When Ti_{Ta} in C15 TaV2 (space group No. 227) (1 of 8 replaced) is calculated with PBEsol, the energy of substitution is 0.62 eV.

We ran PBEsol on neutral v_{Sn} in trigonal ordered Sn0.125Ge0.875 (space group No. 156) (in the germanium-rich limit, using a cell of 32 atoms) and found that its ΔEf is 2.07 eV.

We ran revPBE on a 2D slab of TaWS4 and found that its work function is 5.78 eV.

We ran PBEsol on a (100) slab of monoclinic WP2 (space group No. 12) (film 3.7 angstroms in thickness) and found that its surface energy is 1.75 J/m².

We ran LDA on the (010) surface of AlBNAs (space group Cm) (6.6 Å film) (remark: doubtful: it includes the strain energy of another functional's geometry) and found that its surface energy is 1.12 J/m².

When Bi_{Pb} (next to 1 Se and 5 Te) in tetragonal Pb3SnSeTe3 (space group No. 123) (1 of 12 replaced) is calculated with PBEsol, the theoretical HOMO-LUMO gap is 0.000 eV.

We ran PBE+D3(BJ) on Cl substituting for Se (site 1 of 3) in TaMoSSe3 (space group P3m1) (under +1% of biaxial strain in the (0001) plane, 16.7% Cl) and found that its DOS within ~0.4 eV of EF is 0.190 states/eV per atom.

We ran LDA on the (010) surface of TiSi (space group Cmmm) (16.4 Å film) and found that its DOS within ~0.2 eV of EF is 0.633 states/eV per atom.

When S_{Te} (site 3 of 4) in monoclinic ordered CdSe0.2Te0.8 (space group No. 8) (1 of 12 replaced) is calculated with optB88-vdW (remark: doubtful: it includes the strain energy of another functional's geometry), the energy of substitution is -0.43 eV.

We ran rSCAN on monoclinic LuScTa2O8 (space group No. 8) (remark: doubtful: it includes the strain energy of another functional's geometry) and found that its excess enthalpy over a mechanical mixture of C2/m LuTaO4 and C2/m ScTaO4 is 8.493 meV/atom.

We ran PBE on a (010) slab of orthorhombic PtNiGe2 (space group No. 31) (film 5.6 angstroms in thickness) and found that its mean nearest-neighbour (NN) spacing is 2.387 Å, its film thickness (nucleus to nucleus) is 5.169 Å and its minimum nearest-neighbour distance is 2.301 Å.

When a (11-20) slab of rhombohedral SrLi4CTe (space group No. 160) (film 6.4 angstroms in thickness) is calculated with PBE (remark: doubtful: the cells may differ in a second way, such as a distortion that only some of them made, so their differences needn't come from the stated change), the surface energy is 0.41 J/m².

We ran PBEsol on Ag4Br3Cl (space group Pm-3m) and found that its theoretical Eg is 0.46 eV.

We ran PBEsol on a (110) slab of full-Heusler TaRu2Al (film 8.7 angstroms in thickness) and found that its theoretical Eg is 0.00 eV.

When Si_{As} in B3 AlAs (1 of 16 replaced) is calculated with PBE+D3(BJ) (remark: doubtful: it includes the strain energy of another functional's geometry), the energy of substitution is 2.07 eV.

We ran HSE06@PBE on a sheet of SnGeBi4Te8 (space group C2/m) (1 layer) and found that its electron affinity is 4.08 eV.

We ran r2SCAN on a (100) slab of ferroelectric orthorhombic HfO2 (film 5.2 angstroms in thickness) and found that its mean nearest-neighbour (NN) spacing is 1.987 Å, its film thickness (nucleus to nucleus) is 4.479 Å and its minimum nearest-neighbour distance is 1.980 Å.

We ran rev-vdW-DF2 on a 2D slab of α-GeSe (layer count 3) and found that its ionization energy is 4.72 eV. As measured, GeSe (orthorhombic (GeS-type, Pnma)) has an ionisation energy of 5.47 eV (photoemission).

When neutral v_{N} (site 4 of 8) in monoclinic SnGeSiN4 (space group No. 6) (28-site supercell) is calculated with PBEsol (remark: doubtful), the theoretical widest band gap in the vicinity of the Fermi level is 1.253 eV.

When a (110) slab of L10 NiCu (film 3.5 angstroms in thickness) is calculated with LDA (remark: doubtful: it includes the strain energy of another functional's geometry), the surface energy is 2.43 J/m².

When monoclinic ordered Hf0.75Zr0.25Se2 (space group No. 10) is calculated with PBE+D3(BJ), the cell length a is 6.068 Å, the length of lattice vector b is 3.726 Å, the lattice parameter c is 12.88 Å, the crystal density is 7.175 g cm⁻³, the mean nearest-neighbour (NN) spacing is 2.670 Å and the conventional unit cell angle β is 90.05 deg.

When theta-Al2Cu (space group No. 140) is calculated with LDA (remark: doubtful: it includes the strain energy of another functional's geometry), the heat of formation is -0.19 eV per atom. Experimentally, it has a formation enthalpy of -9.75 kcal/mol (298 K).

When monoclinic Ti3VO8 (space group No. 8) is calculated with PBE, the mean nearest-neighbour (NN) distance of vanadium for a coordination number of 5 is 1.920 Å and the mean nearest-neighbour (NN) distance of titanium for a coordination number of 5 is 1.933 Å.

When ScNiSi (space group Pnma) is calculated with PW91+SOC, the DOS within ~0.4 eV of EF is 0.524 states/eV per atom.